compound	space group	system	functional	result	measured
ScHf2N2	Immm, no. 71	-	DFT (r2SCAN)	bulk modulus 178 GPa	-
LiBa3CeMgCd4As7	R3m, no. 160	-	DFT (r2SCAN)	energy of formation -0.98 eV per atom	-
Ge2SiAs	R-3m	-	r2SCAN+D4	density 4.57 g/cm³; energy above competing phases 60 meV/atom	-
LiAl4O5(OH)3	R3m	-	DFT (r2SCAN)	shear modulus 79 GPa; Young's modulus 199 GPa	-
zirconium monogermanide (ZrGe)	Cmcm, no. 63	-	DFT (r2SCAN)	net moment 0.00 μB per atom	-
Zr5TiN6	C2/m, no. 12	spin polarisation off	DFT (r2SCAN)	volume 11.7 Å³ per atom	-
MgNiO3	R-3	(10-14) surface, no spin	r2SCAN+rVV10	surface energy 1.98 J/m²	-
Fe2VAl	F-43m, no. 216	-	DFT (r2SCAN)	net moment 0.80 μB per atom	-
rubidium magnesium hydride (RbMgH3)	P6_3/mmc, no. 194	temperature: 300, mass of: Rb, mass: 132.9	Boltzmann equation in r2SCAN, with Rb's mass set to 132.9	ratio of the best direction's lattice thermal conductivity to the worst's at 300 K by the Boltzmann equation in r2SCAN, with one element's mass changed 13.49; mean width of the phonons, as a share of their frequency, at 300 K by the Boltzmann equation in r2SCAN, with one element's mass changed 4.40 %; share of the lattice thermal conductivity that is tunnelling between modes at 300 K by the Boltzmann equation in r2SCAN, with one element's mass changed 2.00 %; share of the heat-carrying phonons' scattering that is by four-phonon collisions at 300 K by the Boltzmann equation in r2SCAN, with one element's mass changed 17.0 %; free path beyond which half of the heat is carried at 300 K by the Boltzmann equation in r2SCAN, with one element's mass changed 20.3 nm	-
ScAl2B6	P6/mmm, no. 191	spin-orbit: if heavy	DFT (r2SCAN)	phonon-limited resistivity at 300 K along the best direction in r2SCAN, with any correction for spin-orbit coupling 6.52 μΩ cm; ratio of the highest to the lowest resistivity by direction in r2SCAN, with any correction for spin-orbit coupling 1.19; phonon-limited resistivity at 77 K by Ziman's formula in r2SCAN, with any correction for spin-orbit coupling 0.21 μΩ cm; rise of the phonon-limited resistivity with temperature at 300 K in r2SCAN, with any correction for spin-orbit coupling 0.562 % per K; Drude lifetime of the electrons at 300 K in r2SCAN, with any correction for spin-orbit coupling 19.1 fs; plasma energy in r2SCAN, with any correction for spin-orbit coupling 5.93 eV	-
YAg3OBr4	P4/nmm, no. 129	-	Meep, on r2SCAN with the gap of HSE06	wire-grid extinction ratio at 193 nm 38.8 dB; wire-grid transmittance at 193 nm 29 %	-
Sc2Hf5N8	I4/mmm, no. 139	wavelength: 633, thickness: 10	DFT-PBEsol	least plasma energy over polarisations 4.83 eV; ratio of the second-greatest to the greatest of the three principal plasma energies 1; width of the clear window above the lowest plasmon 0.34 eV; reflectance at 633 nm 12 %; plasmonic quality −ε1/ε2 at 633 nm 0.00; lightness L* 53	-
MgPtTeO6	P4_2nm, no. 102	-	hybrid DFT (HSE06)	volume 10.8 Å³ per atom	-
Hf3Co	Cmcm, no. 63	-	DFT (r2SCAN)	energy of formation -0.16 eV per atom	-
CaSO4	I-42m	-	a learned potential, harmonic, on a structure that the potential relaxed and DFT didn't	lowest optical phonon at Γ (negative if imaginary) by a learned potential 173 cm⁻¹; highest phonon at Γ without the LO shift by a learned potential 1129 cm⁻¹; lowest phonon among the waves that double the cell (negative if imaginary) by a learned potential 77 cm⁻¹; most imaginary phonon (negative, or 0 if there is none) by a learned potential 0 cm⁻¹; top of the phonon spectrum by a learned potential 1239 cm⁻¹; mean phonon frequency by a learned potential 502 cm⁻¹	CaSO4 (Cmcm): highest zone-centre phonon = 1160 cm⁻¹ (Raman)
CsTl2LaSeS2	P2_1/m, no. 11	-	r2SCAN+rVV10	bulk modulus 21 GPa	-